First-principles data

Task: estimate the DFT-PBE result for ordered Mg₀.₅Zn₀.₅Te in P-4m2.
Answer: electron effective mass 0.14 m_e

Measurements on OsP2 (Pnnm) find a band gap of 1.2 eV (powder, 300 K, optical reflectance).
Q: What does DFT-PBEsol give for marcasite-type osmium diphosphide in Pnnm?
A: The theoretical band gap is 0.78 eV.

Q: What does DFT-PBEsol give for Y6AlGaC2 in R-3m (2 + 2 superlattice)?
A: The formation energy is -0.49 eV/atom.

Task: estimate the DFT-PBEsol result for SnSiC2 in P63mc.
Answer: hole mass (harmonic mean over directions) 0.471 m_e

Task: estimate the PW91 result for Ag5 Cu1 In1 Sn1 in Pmm2 (1/1 superlattice).
Answer: theoretical band gap 0.00 eV

Q: What does PET-MAD-S 1.6 (machine-learned potential) give for C1 N2 Nb1 Ta1 V1 in Amm2 (1/1 superlattice)?
A: The bulk modulus is 259 GPa.

Q: What does DFT-PBEsol give for a 2D form of Cd1 Se1 Si1 Te2 (remark: doubtful)?
A: The work function is 4.48 eV.

Q: What does DFT (LDA) give for Mn1 S1 Se1 Zn1 in P3m1 (2/2 superlattice)?
A: The magnetic moment is 1.25 μB/atom.

Task: estimate the HSE06@PBE result for a 2D form of molybdenum diselenide (bilayer, 180° twist, Se above a hollow site).
Answer: theoretical smallest direct gap 2.084 eV

Task: estimate the SevenNet-0 (machine-learned potential) result for C2 Ge4 Si4 Sn1 Zr1 in Pmm2 (1/1 superlattice).
Answer: formation energy 0.17 eV/atom

Task: estimate the revPBE+D3(BJ) result for ordered SnSSe₀.₇₅Te₀.₂₅ in P3m1.
Answer: density of states within about 0.4 eV of the Fermi level 0.150 states/eV per atom

Q: What does PET-OMat-S (machine-learned potential) give for C1 N1 Nb1 Ta1 in Pma2 (2/2 superlattice)?
A: The bulk modulus is 309 GPa.